With DFT-PBEsol, we obtain for Sn replacing Sb (site 2 of 2) in a sheet of Ge1 Sb2 Se1 Te3 (in-plane εxx = εyy = +1%, 1/8 substitution) a lattice constant a of 4.167 Å, a height between the outermost atoms of 10.78 Å, a mean distance from the doped site to its 6 nearest neighbours of 3.061 Å and a change in area per atom of 0.000 %.

With DFT-PBEsol, we obtain for N substituting for O (site 1 of 3) in GeSi3O8 (C2/m) (1 in 24) a lattice constant a of 8.504 Å, a lattice constant b of 5.485 Å, a lattice constant c of 4.263 Å, a mean distance from the doped site to its 3 nearest neighbours of 1.828 Å and a change in volume per atom of 0.601 %.

Calculations on CuAlF4 (Cmmm) with DFT-PBE yield a lattice constant a of 6.824 Å, a lattice constant b of 8.243 Å, a lattice constant c of 2.860 Å, a density of 3.438 g/cm³, a mean distance to the nearest neighbour of 1.881 Å and a mean distance from Al to its 6 nearest neighbours of 1.844 Å.

With r2SCAN+D3(BJ), we obtain for VMoO5 (P4/n) a lattice constant a of 6.534 Å, a lattice constant c of 4.210 Å, a density of 4.192 g/cm³, a mean distance to the nearest neighbour of 1.717 Å and a mean spacing of the layers of 4.210 Å. Measurements on VMoO5 (P4/n) find a = 6.608 Å.

Calculations on Zn substituting for Al in MgAl2 (I41/amd) (under +1.5% of biaxial strain in the (001) plane, 1 in 16) with DFT-PBEsol yield a lattice constant a of 5.476 Å, a lattice constant c of 7.467 Å, a mean distance from the doped site to its 6 nearest neighbours of 2.667 Å and a change in volume per atom of -0.494 %.

Calculations on C2 Si1 Ti3 (No. 194) with DFT-PBE yield a lattice constant a of 3.074 Å and a lattice constant c of 17.74 Å. Experiment gives it a = 3.07, c = 17.67 Å.

Calculations on Ge substituting for Si in CaCu2Si2 (I4/mmm) (10% Ge) with DFT-PBE yield a lattice constant a of 4.076 Å, a lattice constant c of 9.967 Å, a mean distance from the doped site to its 5 nearest neighbours of 2.478 Å and a change in volume per atom of 0.758 %.

Calculations on C1 N4 Nb2 Ti3 (No. 8) with DFT (r2SCAN) yield a lattice constant a of 10.15 Å, a lattice constant b of 3.061 Å and a lattice constant c of 7.516 Å.

Calculations on Al replacing Mg (4-fold site) in inverse spinel dimagnesium titanate (No. 74) (1 in every 8 substituted) with DFT-PBE yield a lattice constant a of 5.990 Å, a lattice constant b of 5.942 Å, a lattice constant c of 8.506 Å, a mean distance from the doped site to its 4 nearest neighbours of 1.829 Å and a change in volume per atom of -1.602 %.

With DFT (r2SCAN), we obtain for an isolated sheet of C1 Nb2 S2 a lattice constant a of 3.289 Å and a height between the outermost atoms of 5.612 Å.

With DFT-PBE, we obtain for C substituting for N in WN (P63mc) (1 in 18) a lattice constant a of 2.929 Å, a lattice constant c of 6.413 Å, a mean distance from the doped site to its 4 nearest neighbours of 2.052 Å and a change in volume per atom of 0.424 %.

Calculations on orthorhombic potassium metaniobate (with -1% equibiaxial strain applied parallel to (100)) with DFT-PBEsol yield a lattice constant a of 3.982 Å, a lattice constant b of 5.625 Å and a lattice constant c of 5.641 Å. As measured, KNbO3 (perovskite, Amm2) has a = 4.007 Å (on the paper's own axes).

Calculations on CeB6 (cerium hexaboride) (No. 221) with DFT-PBEsol yield a lattice constant a of 4.090 Å, a density of 4.974 g/cm³, a mean distance to the nearest neighbour of 1.820 Å and a shortest distance between two atoms of 1.623 Å. As measured, CeB6 (Pm-3m) has a = 4.138 Å (165 K, diffraction) and a density of 4.87 g/cm³ (298 K).

With DFT-PBE, we obtain for zinc-blende ZnTe a lattice constant a of 6.179 Å. In the lab, it shows a = 6.1 Å (300 K).

With DFT-PBE, we obtain for Mg substituting for Al in delafossite AgAlO2 (R-3m) (1 in 7) a lattice constant a of 2.942 Å, a lattice constant c of 18.33 Å, a mean distance from the doped site to its 6 nearest neighbours of 2.069 Å and a change in volume per atom of 1.080 %.

Calculations on an isolated sheet of Al2 Se1 Te1 with DFT-PBEsol yield a lattice constant a of 3.897 Å and a height between the outermost atoms of 5.026 Å.

With DFT-PBE, we obtain for Zn replacing Al in Al2 C4 Nb3 Ti3 (No. 164) (25% Zn doping) a lattice constant a of 3.109 Å, a lattice constant c of 18.89 Å, a mean distance from the doped site to its 12 nearest neighbours of 3.002 Å and a change in volume per atom of 0.051 %.

With PBE+D3(BJ), we obtain for 1T-stannic selenide (No. 164) a lattice constant a of 3.840 Å, a lattice constant c of 5.990 Å, a density of 6.007 g/cm³, a mean distance to the nearest neighbour of 2.730 Å and a mean spacing of the layers of 5.990 Å. In experiments on it, a = 3.81, c = 6.14 Å (single crystal) and the density is 6.01 g/cm³ (trigonal).

Calculations on Ni substituting for Pt in RhPt (R-3m) (6.25% Ni) with DFT-PBEsol yield a lattice constant a of 2.717 Å, a lattice constant c of 13.27 Å, a mean distance from the doped site to its 12 nearest neighbours of 2.682 Å and a change in volume per atom of -0.921 %.

With DFT (LDA), we obtain for Pb replacing Au in Au1 Cu1 O1 (No. 67) (1 in every 8 substituted) (remark: doubtful) a lattice constant a of 5.829 Å, a lattice constant b of 7.207 Å and a change in volume per atom of 2.937 %.

With DFT-PBEsol, we obtain for Si replacing Ga (site 1 of 2) in Al1 Ga2 P3 (No. 156) (1 in every 8 substituted) a lattice constant a of 3.855 Å, a lattice constant c of 9.332 Å, a mean distance from the doped site to its 4 nearest neighbours of 2.286 Å and a change in volume per atom of -1.028 %.

With DFT-PBEsol, we obtain for Mg replacing Na (9-fold site) in As1 Mn2 Na2 Sb1 (No. 99) (1 in every 8 substituted) a lattice constant a of 4.155 Å, a lattice constant c of 7.099 Å, a mean distance from the doped site to its 9 nearest neighbours of 2.980 Å and a change in volume per atom of -2.344 %.

With DFT-PBEsol, we obtain for a (10-10)-oriented film of BP (boron monophosphide) (ca. 8 Å thick) a lattice constant a of 3.180 Å, a lattice constant b of 5.275 Å, a mean distance to the nearest neighbour of 1.899 Å and a height between the outermost atoms of 6.446 Å.

With DFT-PBEsol, we obtain for Ba1 O6 Sb1 Sr1 V1 (No. 216) a lattice constant a of 8.000 Å.